{"compound": "N2 Zn1 Zr1", "space_group": "No. 141", "method": "HSE06 hybrid DFT", "calculated minimum vertical gap between the valence and conduction bands [eV]": 2.55}
{"compound": "Ruddlesden–Popper Sr₃Ti₂O₇", "space_group": "No. 139", "method": "HSE06 hybrid DFT", "calculated minimum vertical gap between the valence and conduction bands [eV]": 3.74}
{"compound": "LiIO3", "space_group": "Pna21", "method": "HSE06 hybrid DFT", "calculated minimum vertical gap between the valence and conduction bands [eV]": 5.32}
{"compound": "Li1 O4 Tc1", "space_group": "No. 82", "method": "HSE06 hybrid DFT", "calculated minimum vertical gap between the valence and conduction bands [eV]": 5.23, "calculated band gap with SOC [eV]": 5.21}
{"compound": "TeBrCl", "space_group": "P21/c", "method": "HSE06 hybrid DFT", "calculated minimum vertical gap between the valence and conduction bands [eV]": 1.92}
{"compound": "I8 Rb2 Sr3", "space_group": "No. 12", "method": "HSE06 hybrid DFT", "calculated minimum vertical gap between the valence and conduction bands [eV]": 5.05}
{"compound": "As2 Ba3 O8", "space_group": "No. 166", "method": "HSE06 hybrid DFT", "calculated minimum vertical gap between the valence and conduction bands [eV]": 6.49}
{"compound": "Ba1 La2 O7 Y2", "space_group": "No. 36", "method": "HSE06 hybrid DFT", "calculated minimum vertical gap between the valence and conduction bands [eV]": 5.83, "density [g/cm³]": 5.92, "formation energy with respect to competing phases [meV atom⁻¹]": 18}
{"compound": "Be1 O2 Zn1", "space_group": "No. 122", "method": "HSE06 hybrid DFT", "calculated minimum vertical gap between the valence and conduction bands [eV]": 4.62}
{"compound": "Mg1 S4 Sc2", "space_group": "No. 227", "method": "HSE06 hybrid DFT", "calculated minimum vertical gap between the valence and conduction bands [eV]": 2.63, "experiment": "band gap 3.0 eV (powder, 300 K, optical)"}
{"compound": "Al2 S6 Zn3", "space_group": "No. 146", "method": "HSE06 hybrid DFT", "calculated minimum vertical gap between the valence and conduction bands [eV]": 3.71, "density [g/cm³]": 3.17, "formation energy with respect to competing phases [meV atom⁻¹]": 30}
{"compound": "itsiite (Ba₂CaSi₄B₂O₁₄)", "method": "HSE06 hybrid DFT", "calculated minimum vertical gap between the valence and conduction bands [eV]": 6.72}
{"compound": "Br6 Cs2 Tl1 Y1", "space_group": "No. 225", "method": "HSE06 hybrid DFT", "calculated minimum vertical gap between the valence and conduction bands [eV]": 4.40}
{"compound": "F7 Sc1 Sr2", "space_group": "No. 14", "method": "HSE06 hybrid DFT", "calculated minimum vertical gap between the valence and conduction bands [eV]": 9.04, "calculated band gap with SOC [eV]": 9.00}
{"compound": "SrCaS2", "space_group": "P4/mmm", "method": "HSE06 hybrid DFT", "calculated minimum vertical gap between the valence and conduction bands [eV]": 3.44, "calculated band gap with SOC [eV]": 3.40}
{"compound": "α-Sb₂O₃", "method": "HSE06 hybrid DFT", "calculated minimum vertical gap between the valence and conduction bands [eV]": 4.51, "experiment": "Sb2O3 (orthorhombic, Pccn): optical gap 3.3 eV"}